Computed values

## NiPS$_3$ (nickel phosphorus trisulfide) (C2/m), +0.5% biaxial strain in the (001) plane
DFT-LDA results
remark: doubtful: the gap is so narrow that the bands may be crossed or inverted
calculated band gap E$_g$: 0.09 eV
experiment: unstrained NiPS3 (monoclinic, C2/m): band gap = 1.6 eV (approximate)

## rock salt calcium selenide
GGA-PBE results
calculated band gap E$_g$: 2.11 eV
experiment: band gap = 3.85 eV (NaCl structure, 2 K, indirect, X-Gamma)

## WV$_2$MoO$_{10}$ (P-4), +2% uniaxial strain along [100], other dimensions held
r2SCAN meta-GGA results
calculated band gap E$_g$: 0.75 eV

## γ-copper(I) iodide (F-43m), at 4 GPa
WC results
calculated band gap E$_g$: 1.18 eV
experiment: CuI (F-43m) at ambient pressure: band gap = 2.95 eV

## GePbC$_2$ (P-6m2)
r2SCAN meta-GGA results
remark: doubtful: so small a gap may close between the k-points
calculated band gap E$_g$: 0.09 eV

## HfCo2PdSi4 (Pm), -2.25% biaxial strain in the (010) plane
PW91 results
calculated band gap E$_g$: 0.00 eV

## defect chalcopyrite zinc gallium selenide, +0.75% shear strain between [110] and [001]
HSE06@PBE results
calculated band gap E$_g$: 2.35 eV
experiment: unstrained ZnGa2Se4 (defect chalcopyrite, I-4): band gap = 2.2 eV (298 K, approximate)

## NaBiS2 (R-3m), +0.75% biaxial strain in the (0001) plane
DFT-LDA results
calculated band gap E$_g$: 1.34 eV
experiment: NaBiS2 (alloy, Fm-3m): band gap = 1.4 eV (nanostructure, optical absorption)

## WSeS (P-6m2), -2.4% biaxial strain in the (0001) plane
HSE06@PBE results
calculated band gap E$_g$: 1.01 eV
experiment: WSeS (P3m1): optical gap = 1.84 eV (film, 1 layer, photoluminescence band centre)

## cubic perovskite CsCdF3 (Pm-3m)
GGA-PBE results
calculated band gap E$_g$: 3.41 eV

## Sr2ZrHfO6 (Amm2), at 2 GPa
GW (G0W0@PBE) results
calculated band gap E$_g$: 5.12 eV

## 2H-aluminum nitride, +0.5% biaxial strain in the (10-10) plane
GW (G0W0@PBE) results
calculated band gap E$_g$: 5.57 eV
experiment: unstrained AlN (wurtzite, P63mc): band gap = 6.2 eV (300 K, direct)